Simulation summary

Compound; Symmetry; System; Method; Remark; Result; experiment
Na2TaNbO6; R3; +1.5% biaxial strain in the (0001) plane; DFT (PBE); -; theoretical smallest valence-to-conduction band gap at the same k-point 2.718 eV; -
SnGe4Si7; Cm; -; DFT (r2SCAN); -; "shortest Si–neighbor distance in the first coordination shell 2.335 Å; distance from Si to its farthest first-shell neighbor 2.539 Å"; -
ordered Rb0.5Na0.5O4Br; R3m; -; HSE06@PBE; -; theoretical E_g 4.37 eV; -
tellurium; Pmc2_1; -; DFT (LDA); -; "density of states within about 0.2 eV of the Fermi energy 0.554 states/eV per atom; Fermi velocity averaged over the Fermi surface 11.08 10⁵ m/s"; -
PbSnCl4; R-3m; -; MACE-MPA-0 (machine-learned potential); -; elastic stiffness constant C44 17.59 GPa; -
La2CoCuSb4; P-4m2; -; DFT (PBEsol); -; "unit-cell parameter a 4.385 Å; lattice constant c 9.894 Å; theoretical density 7.746 g/cm³; nearest-neighbor distance averaged over all atoms 2.870 Å"; -
GaAlAsSb; R3m; +1.5% biaxial strain in the (0001) plane; HSE06@PBE; -; theoretical E_g 0.91 eV; -
2H-copper gallium oxide; P6_3/mmc; under biaxial strain of -1.5% in the (0001) plane; PET-OMAD-S (machine-learned potential); without LO-TO splitting; ω_max(Γ) 750 cm⁻¹; unstrained CuGaO2 (rhombohedral delafossite, R-3m): highest zone-centre phonon = 729 cm⁻¹ (Raman spectroscopy)